First-principles data

Al3 In3 Lu1 Mg1 [P4̄m2] | DFT (PBEsol) | energy of formation: -0.1 eV/atom
Ge2 Ti1 Zr1 [Cmmm] | r2SCAN+rVV10 (remark: doubtful: it includes the strain energy of another functional's geometry) | energy of formation: -0.6 eV/atom
W2Mo2S7Se [Pm] | vdW-DF2 (remark: doubtful: it includes the strain energy of another functional's geometry) | energy of formation: -0.9 eV/atom
Co2 Ni1 S4 [Fd3̄m] | DFT (PBEsol) | energy of formation: -0.6 eV/atom
Ca1 N1 Te3 [R3̄] | PBE+D3(BJ) | energy of formation: -0.1 eV/atom
Ru1 Si1 [P6₃/mmc], starting prototype: NiAs | DFT (PBEsol) | energy of formation: -0.4 eV/atom; vs experiment: Ru1 Si1 (phase not stated): formation enthalpy -84.5 kJ/mol (298 K)
Mg3 S2 Se1 [P3m1] | PET-OMAD-S (machine-learned potential) | energy of formation: -1.3 eV/atom
In1 N4 Sc3 [C2/c] | PET-OMat-S (machine-learned potential) | energy of formation: -1.4 eV/atom
Ga1 H2 Se2 Y1 [Pmm2] | DFT (PBEsol) | energy of formation: -0.6 eV/atom
ZrNb2Co9 [I4/mmm] | DFT (PBE) | energy of formation: -0.1 eV/atom
defect chalcopyrite HgGa2Te4 [I-4] | r2SCAN meta-GGA | energy of formation: -0.4 eV/atom
N3 Nb1 Ta5 [Cm] | DFT-LDA | energy of formation: -1.4 eV/atom
Pb6C5Ge [P3m1] | PET-OMAD-S (machine-learned potential) (remark: doubtful: it includes the strain energy of another functional's geometry) | energy of formation: 1.3 eV/atom
Be3 Hg1 S3 Se1 [P3m1] | DFT-LDA (remark: doubtful: it includes the strain energy of another functional's geometry) | energy of formation: -0.8 eV/atom
M'-YTaO4 [P2/c] | DFT (PBE) | energy of formation: -3.3 eV/atom; vs experiment: formation enthalpy -2067 kJ/mol (M' monoclinic, powder, 298 K, oxide melt solution calorimetry with literature oxide enthalpies)
TaC [P3m1] | r2SCAN meta-GGA (remark: doubtful: it includes the strain energy of another functional's geometry) | energy of formation: -0.2 eV/atom; vs experiment: TaC (cubic face-centered, Fm-3m): formation enthalpy -34 kcal/mol
Ba3Hf2SnO9 [P4/mmm] | DFT (PBE) | energy of formation: -3.0 eV/atom
AsSbSe2Te [R3m] | SevenNet-0+D3(BJ) (machine-learned potential) | energy of formation: -0.1 eV/atom
PdAuSn8 [C222] | DFT (PBEsol) | energy of formation: -0.2 eV/atom
NdCo2Al9 [P6/mmm] | DFT (PBE) | energy of formation: -0.4 eV/atom
Cr2 N7 Nb4 V1 [C2/m] | r2SCAN meta-GGA (remark: doubtful: it includes the strain energy of another functional's geometry) | energy of formation: -1.0 eV/atom
Nb2CAl [R-3m] | SevenNet-0 (machine-learned potential) | energy of formation: -0.6 eV/atom
Ru1 Si1 V1 [P6̄2m] | DFT (PBE) | energy of formation: -0.5 eV/atom
B1 Si1 Sn1 Zr6 [P6̄] | revPBE | energy of formation: -0.5 eV/atom
N5 Nb1 Ti4 [I4/m] | PET-OMat-S (machine-learned potential) | energy of formation: -1.6 eV/atom
Cl1 Mn2 Sb1 [P3m1] | AM05 (remark: doubtful: it includes the strain energy of another functional's geometry) | energy of formation: 0.3 eV/atom
O6 Sr2 Ti1 Zr1 [I4/m] | r2SCAN meta-GGA | energy of formation: -3.5 eV/atom
hexagonal ReB2 [P63/mmc] | DFT (PBEsol) (remark: doubtful: it includes the strain energy of another functional's geometry) | energy of formation: -0.5 eV/atom
Hg1 Mg7 Se6 Te2 [Amm2] | DFT (PBEsol) | energy of formation: -1.0 eV/atom
C1 Hf3 N3 Ti1 [P4mm] | PET-OMAD-S (machine-learned potential) | energy of formation: -1.7 eV/atom
Al3 In1 N4 [Cm] | DFT-LDA (remark: doubtful: it includes the strain energy of another functional's geometry) | energy of formation: -1.2 eV/atom
Ba1 Ca1 Sb4 [Pm] | PET-OMAD-S (machine-learned potential) | energy of formation: -0.7 eV/atom